Calculated properties

- ZnAuMgBa [R3m, No. 160]: DFT-HSE06 theoretical band gap 0.0 eV
- Hf3TaS2Se6 [P2/m], sheet, 2 layers: HSE06+D3(BJ) theoretical band gap 0.0 eV
- AgSbS2(100) surface [Pnma, No. 62], slab thickness = 6.2 Å: HISS theoretical band gap 1.1 eV [experimental value: bulk AgSbS2 (phase not stated): band gap = 1.73 eV]
- PtSnTiSe6 [P312, No. 149]: DFT-HSE06 theoretical band gap 0.8 eV
- Ag2Zn2TeO6 [C2/m], (010) surface, 9.2 Å film: DFT-HSE06 theoretical band gap 2.4 eV
- Sn3Co2RuSc3(10-10) surface [P-62m, No. 189], slab thickness = 6.4 Å: BEEF-vdW theoretical band gap 0.0 eV
- Rh3NbTi2(110) surface [P4/mmm, No. 123], slab thickness = 4.1 Å: DFT-HSE06 theoretical band gap 0.0 eV
- CdSrBaAs2 [Cmc21, No. 36]: HSEsol theoretical band gap 1.1 eV
- Rh2TbGe2(100) surface [I4/mmm, No. 139], slab thickness = 6.1 Å: DFT-HSE06 theoretical band gap 0.0 eV
- KAuCl4 [P21/c], (001) surface, 12.0 Å film: DFT-PBEsol theoretical band gap 1.6 eV
- Al8W3, (100)-oriented film, thickness ≈ 13 Å, indexed as {320} in the underlying tetragonal cell, Cu substituted for the outermost Al: DFT-HSE06 theoretical band gap 0.0 eV
- Rb2MgCl2I2 [I4/mmm], (100) surface, 5.1 Å film: DFT-HSE06 theoretical band gap 4.6 eV
- Sn4Ir(100) surface [P4/nbm, No. 125], slab thickness = 6.3 Å: WC theoretical band gap 0.0 eV [experimental value: bulk Sn4Ir (I41/acd): band gap = 0 eV (a metal, no gap)]
- BiOsSe(010) surface [P21/c, No. 14], slab thickness = 9.6 Å: WC theoretical band gap 0.0 eV
- antifluorite Li2O: DFT-HSE06 theoretical band gap 6.7 eV [experimental value: band gap = 8.0 eV]
- Zn8Ta [I4/mmm, No. 139]: DFT-HSE06 theoretical band gap 0.0 eV
- AgPd3Te(010) surface [P21/m, No. 11], slab thickness = 4.7 Å: DFT-HSE06 theoretical band gap 0.0 eV
- AlRu4TiHf2 [Pmmm, No. 47]: WC theoretical band gap 0.0 eV
- LaRhSiN [P4/nmm], (100) surface, 7.9 Å film: DFT-HSE06 theoretical band gap 0.0 eV
- Sn2Sr3GeF18 [R32, No. 155]: DFT-r2SCAN theoretical band gap 6.5 eV
- IrCaP(001) surface [P213, No. 198], slab thickness = 12.3 Å: DFT-HSE06 theoretical band gap 0.0 eV
- Ta7Cr6 [R-3m], (10-11) surface, 4.2 Å film: DFT-HSE06 theoretical band gap 0.0 eV
- Ni3Ir(110) surface [P4/mmm, No. 123], slab thickness = 5.5 Å: DFT-r2SCAN theoretical band gap 0.0 eV
- CdK2Cl4 [C2/m, No. 12]: r2SCAN-L theoretical band gap 4.0 eV